Fe13Ge3 in No. 221
functional: DFT-PBEsol
atomic volume: 11.2 Å3/atom

Sc5Pd4Al in No. 123
functional: DFT-r2SCAN
atomic volume: 18.2 Å3/atom

Mn4Co5Pd in No. 123
functional: DFT-r2SCAN
atomic volume: 12.0 Å3/atom

Ti3Co2Al in No. 123
functional: DFT-PBEsol
atomic volume: 13.8 Å3/atom

SnPb3Se4 in No. 8
functional: rev-vdW-DF2
atomic volume: 28.9 Å3/atom

CsRbPdSe2 in No. 44
functional: PET-OMat-S+D3(BJ) (machine-learned potential)
atomic volume: 30.4 Å3/atom

MgZr3Ir2NiAl2 in No. 38
functional: DFT-r2SCAN
atomic volume: 17.2 Å3/atom

YNi4Cd in F-43m
functional: BEEF-vdW
atomic volume: 14.8 Å3/atom

Pt2Co3Cu3 in No. 21
functional: DFT-PBEsol
atomic volume: 12.1 Å3/atom

silver gallium oxide in No. 122
functional: SevenNet-l3i5 (machine-learned potential)
atomic volume: 14.2 Å3/atom
expt.: AgGaO2 (Pna21): volume 13.59 Å³/atom (293 K, diffraction)

TaPtSi in No. 11
functional: DFT-r2SCAN
atomic volume: 15.4 Å3/atom

NbMoAs4 in No. 10
functional: MACE-MPA-0 (machine-learned potential)
atomic volume: 17.6 Å3/atom